[r²SCAN+rVV10] 1T-SnSSe: calculated band-gap energy = 1.02 eV; vs measured: SnSSe (alloy, P-3m1): band gap = 1.59 eV (nanostructure, diffuse reflectance)
[PBE] La2ScAlO6 (R-3) (remark: without LO-TO splitting): top zone-centre optical mode = 693 1/cm
[PBEsol] mixed-valence perovskite CsAuCl₃: a-axis length = 7.309 Å, unit cell dimension c = 10.82 Å, theoretical density = 5.010 g cm⁻³, mean NN distance = 2.611 Å, mean Cl NN distance = 2.347 Å; vs measured: a = 7.49, c = 10.87 Å (tetragonal perovskite superlattice)
[MACE-MPA-0 (machine-learned potential)] NaAuF₄ (I4/mcm), Sn substitutional on Au (SnAu), 1/4 substitution: substitution energy = -5.37 eV
[WC] Li₃Ga₂AlS₆ (C2/m): calculated band-gap energy = 1.35 eV
[PBE] TiPdSi₂ (Pmc2₁), (010)-oriented surface, 4.8 Å thick film: E_surf = 1.17 J/m²
[PBEsol] GaP, Se substitutional on P (SeP), 1/16 substitution: substitution energy = 0.85 eV
[r²SCAN] Ti2TaVSi4 (Pmm2): DOS within ~0.4 eV of EF = 0.504 states/eV per atom